Calculated properties

At the PBE0 level, RbSiF5 in Pc, monoclinic shows a calculated Eg^dir of 10.26 eV, a mass density of 3.27 g/cm3 and an energy relative to the most stable decomposition products of 18 meV/atom.

At the r2SCAN+U level, MnPdF6 in Fm-3m, cubic shows an energy gain of the FM state over the most stable alternative spin configuration of 65 meV per magnetic atom.

At the DFT-r2SCAN level, ScIn2Sn in I4/mmm, tetragonal (no spin) shows an E_form of -0.36 eV per atom.

At the DFT-HSE06 level, silicon phosphide (SiP) in C2/m, monoclinic shows a calculated Eg^dir of 1.69 eV. Measurements on SiP (Cmc21) find a band gap of 1.71 eV.

At the DFT-r2SCAN level, Os3As2P4 in Pnnm, orthorhombic shows a net magnetic moment μ of 0.00 μB/atom.

According to a learned potential, which relaxed it where DFT didn't, AlSeI in P3m1, trigonal has a volume V from ML-potential-only geometry optimization of 29.54 Å³/atom, an E_form (relaxed and evaluated with an ML potential) of -0.913 eV per atom and an energy relative to competing phases after MLIP-only relaxation of 58 meV/atom.

According to DFT-PBE, Ti7Rh9 in Pm-3m, cubic has a mass density of 8.78 g/cm3, an energy relative to the most stable decomposition products of 88 meV/atom, a cohesive energy per atom of 6.20 eV per atom and a total DOS at the Fermi energy of 1.05 per eV per atom.

At the DFT-PBEsol level, Nb6O13 in C2/m, monoclinic shows a cell volume per atom of 13.4 Å³/atom.

At the r2SCAN+rVV10 level, Na2HgS2 in C2/m, monoclinic shows a mass density of 4.29 g/cm3, an energy relative to the most stable decomposition products of 23 meV/atom and a cohesive energy per atom of 2.73 eV per atom.

According to r2SCAN0, sodium tetrafluoroberyllate (Na2BeF4) in I4/mmm, tetragonal has an E_form of -3.18 eV per atom.

According to DFT-HSE06, AlMoO4 in P-1, triclinic has a calculated bandgap of 1.68 eV.

At the DFT-PBE level, CaAuSi in Imm2, orthorhombic shows a mass density of 7.20 g/cm3, an energy relative to the most stable decomposition products of -14 meV/atom, a cohesive energy per atom of 3.86 eV per atom and a total DOS at the Fermi energy of 0.31 per eV per atom.